| Crystal | Space group | System | Theory | Remark | Result | experiment |
|---|---|---|---|---|---|---|
| monoclinic ordered Si0.5Ge0.5 | Cm, monoclinic | - | DFT-HSE06 | - | theoretical largest energy gap near the Fermi level 1.074 eV; theoretical energy separation between the highest filled and lowest empty states 1.074 eV | Si0.5Ge0.5 (alloy, amorphous): optical gap 1.45 eV (film, hydrogenated a-Si,Ge:H, about 50 at.% Ge, glow discharge, Tauc plot) |
| tetragonal K2PdCl4 | P4/mmm, tetragonal | neutral Cl monovacancy (VCl), 28-atom simulation cell | PBE0@PBE | doubtful | theoretical largest energy gap near the Fermi level 2.559 eV | undoped K2PdCl4 (P4/mmm): optical gap 1.83 eV (single crystal, 8 K, optical absorption) |
| TiSiO4 | C2 | Bi substituting for Ti, 1 in 6 | DFT-HSE06 | - | theoretical largest energy gap near the Fermi level 3.216 eV; theoretical energy separation between the highest filled and lowest empty states 1.762 eV; total magnetization of the cell 1 μ_B; maximum local spin moment 0.279 μ_B | - |
| GeSi2O6 | C2 | N substituting for O (site 2 of 3), 16.7% N | HSE06@PBE | - | theoretical largest energy gap near the Fermi level 2.815 eV; theoretical energy separation between the highest filled and lowest empty states 2.773 eV; total magnetization of the cell 1 μ_B; maximum local spin moment 0.296 μ_B | - |